Computed values

When MoP (molybdenum phosphide) [#62] is calculated with HSE06, the heat of formation is -0.64 eV/atom.

When WPtRhCo [#28] (2/2 SL) is calculated with r2SCAN+rVV10, the net magnetic moment μ is 0.35 Bohr magnetons per atom.

When LaAg2AlIn [#107] (3/3 SL) is calculated with PBEsol, the density of electronic states g(E) within roughly 0.4 eV on either side of the Fermi level is 0.638 states/eV per atom.

We ran r2SCAN on GeSiC [#119] and found that its average volume per atom is 14.0 Å3/atom.

We ran PBEsol on Au2ZnGeTe4 [I-4] and found that its average volume per atom is 29.3 Å3/atom.

When CaScCuSe3 [#11] is calculated with LAK, the calculated electronic band gap is 0.73 eV.

We ran r2SCAN+rVV10 on A15 Cr3Ge and found that its average volume per atom is 11.7 Å3/atom.

We ran MS0 on β-cristobalite-type germania [#122] and found that its electron effective mass is 0.49 m0.

When a 2D slab of CaMgSbI (parallel-stacked bilayer, I on top of Ca) is calculated with HSE06+D3, the calculated electronic band gap is 2.08 eV.

When WB2 (tungsten diboride) [#166] is calculated with r2SCAN, the average volume per atom is 9.5 Å3/atom. As measured, WB2 (P6/mmm) has a volume of 8.03 Å³/atom (diffraction).

We ran SevenNet-0 (machine-learned potential) on Ag2SnAsP [#10] (1/1 SL) and found that its GH is 16.03 GPa, its aggregate Young's modulus Y (VRH) is 43.85 GPa, its Poisson's ratio from the Hill-averaged bulk and shear moduli is 0.368, its polycrystalline longitudinal elastic wave velocity vl is 3.377 km s⁻¹, its speed of sound (shear waves, polycrystal) is 1.543 km s⁻¹ and its elastic Debye temperature θD is 185.5 K.

When LuScSe4 [#129] (4/4 SL) is calculated with r2SCAN, the heat of formation is -1.54 eV/atom.

We ran LDA on ScHf2As [#63] (remark: doubtful: it includes the strain energy of another functional's geometry) and found that its heat of formation is -0.67 eV/atom.

We ran PET-OMat-S (machine-learned potential) on ordered Pd2Al1.5Ga1.5 [#13] (2/2 SL) and found that its heat of formation is -0.65 eV/atom.

When Ga2AlInO4 [#166] (1/1 SL) is calculated with PBEsol, the average volume per atom is 12.2 Å3/atom.

When LaAg2AlPb [#107] (3/3 SL) is calculated with PBEsol, the heat of formation is -0.31 eV/atom.

We ran r2SCAN on Sn2MoWO8 [#25] (2/2 SL) and found that its density of electronic states g(E) within roughly 0.4 eV on either side of the Fermi level is 0.568 states/eV per atom.

When TaNbRu2Co2Al2 [#115] (1/1 SL) is calculated with r2SCAN, the density of electronic states g(E) within roughly 0.4 eV on either side of the Fermi level is 0.363 states/eV per atom, the spin polarization P close to the Fermi level is 94.88 % and the largest local magnetic moment (spin contribution) is 1.196 μ_B.

We ran SCAN on CaTiSb2 [R-3m] (remark: doubtful: it includes the strain energy of another functional's geometry) and found that its heat of formation is -0.72 eV/atom.

When TiNi2Ge2 [#139] is calculated with r2SCAN-L (remark: doubtful: it includes the strain energy of another functional's geometry), the heat of formation is -0.31 eV/atom.

When Zr2Fe [#139] is calculated with MS-B86bl, the calculated electronic band gap is 0.00 eV. As measured, Zr2Fe (I4/mcm) has a band gap of 0 eV (a metal, no gap).

When HfSnPb [Amm2] (1 + 1 superlattice) is calculated with rMS-RPBEl (remark: doubtful: it includes the strain energy of another functional's geometry), the heat of formation is -0.09 eV/atom.

We ran PBEsol on Zn2SiGeP4 [Pc] (2 + 2 superlattice) and found that its heat of formation is -0.16 eV/atom.

When Eu2HFCl2 [P-4m2] (1 + 1 superlattice) is calculated with SevenNet-0 (machine-learned potential), the elastic Debye temperature θD is 242.7 K.